Computed values

PBEsol gives wurtzite SiGe (+2% (0001) biaxial strain) a volume of 22 Å³ per atom.
PBEsol predicts that MgCoO2 in Pmn21 has a volume of 12 Å³ per atom.
r2SCAN predicts that Au2Cu2In3Sn in Pmm2 (+1% biaxial strain in the (010) plane) has a volume of 20 Å³ per atom.
PBEsol gives MgZnO2 in Pm (+2% biaxial strain in the (010) plane) a volume of 12 Å³ per atom.
PBE predicts that Cd3ZnTe4 in P-43m (uniaxial strain ∥ [110]: -1.2%) has a volume of 35 Å³ per atom.
PBE gives MoWHf2N4 in C2/m (at a pressure of 3 GPa) a volume of 11 Å³ per atom.
r2SCAN predicts that SnHfSi2O8 in I-4m2 has a volume of 11 Å³ per atom.
PBE gives Ti3VO8 in Cm (-1% biaxial strain in the (001) plane) a volume of 12 Å³ per atom.
PET-OMat-S+D3(BJ) (machine-learned potential) gives Al4TeSe2S in P3 (+1% (0001) biaxial strain) a volume of 26 Å³ per atom.
GFN1-xTB (tight binding) predicts that NiPtCo2Si4 in Pm (remark: doubtful: it relaxed to a cell whose proportions differ from the given one's by over 8%) has a volume of 14 Å³ per atom.
PBEsol gives silver tantalate (AgTaO3) in R-3c (uniaxial strain ∥ [0001]: +1.5%) a volume of 12 Å³ per atom. In experiments on unstrained AgTaO3 (R3c), the volume is 12.10 Å³/atom (diffraction).
r2SCAN gives Cd6Mg2S3Se5 in Cm (+1% (001) biaxial strain) a volume of 27 Å³ per atom.
PBEsol+D3 gives B2 potassium chloride in Pm-3m a volume of 25 Å³ per atom. In experiments on KCl (Fm-3m), the volume is 30.94 Å³/atom (diffraction).
r2SCAN+D3(BJ) predicts that In3B5N8 in P3m1 has a volume of 11 Å³ per atom.
PBEsol predicts that Sn2GeSiO8 in Pm (-1.5% (001) biaxial strain) has a volume of 10 Å³ per atom.
SCAN gives TiBiO3 in Pm-3m (at a pressure of 8 GPa) a volume of 12 Å³ per atom.